Computed values

r2SCAN predicts that hexagonal ScBr$_2$I (P6$_3$/mmc, No. 194) has a density of states N(E) averaged over approximately E$_F$ ± 0.2 eV of 0.745 states/eV per atom. PBEsol predicts that GdYP2 (R-3m) (-1.2% biaxial strain in the (0001) plane) has a cell volume per atom of 22.0 A^3/atom. PBEsol predicts that NbV3 (P4/nmm) (remark: without LO-TO splitting) has a highest phonon wavenumber at q = 0 (without LO–TO splitting) of 272 1/cm. PET-OMat-S (machine-learned potential) gives trigonal TiHf$_2$SiC$_4$ (P3m1, No. 156) (ordered, space group P3m1, 40% unlike pairs) an energy relative to the P3m1 ordering with 20% unlike pairs of -45.52 meV per atom. HSE06 gives monoclinic Fe$_2$Sr$_2$NaN$_3$ (C2/c, No. 15) (ε_[100] = -4.5%, uniaxial) a theoretical band gap of 1.72 eV. PBEsol predicts that hexagonal BeLiP (P6$_3$/mmc, No. 194) has an E$_{form}$ of -0.55 eV atom⁻¹. HSE06 predicts that monoclinic Cr$_2$PbO$_5$ (P2$_1$/m, No. 11) (remark: not the ground state; doubtful: it includes the strain energy of another functional's geometry) has an E$_{form}$ of -1.65 eV atom⁻¹. r2SCAN predicts that trigonal Ga$_2$B$_2$As$_3$Sb (P3m1, No. 156) (biaxially strained by +2% in the (10$\bar{1}$0) plane, cell otherwise fixed) has a density of states N(E) averaged over approximately E$_F$ ± 0.2 eV of 0.155 states/eV per atom, an E(ε) − E(0) of 9.549 meV per atom and a ⟨σ$_∥$⟩ (tension positive) of 3.862 GPa. PBEsol predicts that trigonal Na$_2$AgCl$_3$ (P$\bar{3}$m1, No. 164) has an E$_{form}$ of -1.36 eV atom⁻¹. r2SCAN gives a 2D sheet of SnZrSSe$_3$ (ε$_{yy}$ = +2%, other strain components zero, y in-plane and ⊥ shortest lattice vector) an E(ε) − E(0) of 0.685 meV per atom and a uniaxial stress as force per unit width (positive for tension) of 0.388 N/m. r2SCAN gives Sr2Ag2CoO2Se2 (I4/mmm) a density of states N(E) averaged over approximately E$_F$ ± 0.2 eV of 0.073 states/eV per atom, a spin polarisation near the Fermi level of -36.93 %, a Voigt–Reuss–Hill shear modulus of 38.88 GPa, a polycrystalline Young's modulus (Hill) of 99.30 GPa, a C$_{11}$ of 143.0 GPa and a C$_{12}$ of 70.76 GPa. r2SCAN gives tetragonal GaSr$_2$BaO$_4$F (I4/mcm, No. 140) (remark: doubtful) a directionally averaged hole effective mass (harmonic mean) of 2.359 m₀. LDA predicts that 2H-VS$_2$ has a net spin moment of 0.01 μB/atom. HSE06 gives trigonal Zr$_2$Sn$_3$SSe$_9$ (P3m1, No. 156) a theoretical smallest direct gap of 1.569 eV. r2SCAN predicts that V5Ge3 (P63/mcm) (-1.5% biaxial strain in the (0001) plane) (remark: doubtful) has a strain perpendicular to the (0001) plane of 0.434 %. LDA predicts that CdRhCo2C (P4/mmm) has a net spin moment of 0.20 μB/atom. r2SCAN predicts that Cu3NbSe4 (I-42m) has a Voigt–Reuss–Hill shear modulus of 15.86 GPa, a polycrystalline Young's modulus (Hill) of 44.29 GPa, a C$_{11}$ of 86.38 GPa, a C$_{12}$ of 63.91 GPa and a C$_{13}$ of 62.19 GPa. r2SCAN gives cubic Laves phase Al$_2$U (+3% uniaxial deformation along [001], cell otherwise fixed) a net spin moment of 1.01 μB/atom. HSE06 gives tetragonal PbTaY (P4/nmm, No. 129) (keeping the YTaGe lattice) a density of states N(E) averaged over approximately E$_F$ ± 0.2 eV of 0.646 states/eV per atom. r2SCAN gives tetragonal Co$_5$Y$_2$As$_2$ (P4/mmm, No. 123) (remark: doubtful; without LO-TO splitting) a highest phonon wavenumber at q = 0 (without LO–TO splitting) of 320 1/cm. r2SCAN+rVV10 gives tetragonal WOCl$_4$ (I4, No. 79) a bulk elastic modulus of 17 GPa. PBEsol predicts that orthorhombic SnZnBa$_2$ (Imm2, No. 44) has an average Fermi velocity of 3.024 10⁵ m/s. PBE0-1/3 predicts that orthorhombic Al$_4$B$_3$P$_7$ (Imm2, No. 44) has a theoretical band gap of 2.61 eV. When LuPo (Fm-3m) is measured, the volume is 29.20 Å³/atom (diffraction). WC predicts that hexagonal LuPo (P6$_3$/mmc, No. 194) has a cell volume per atom of 29.6 A^3/atom.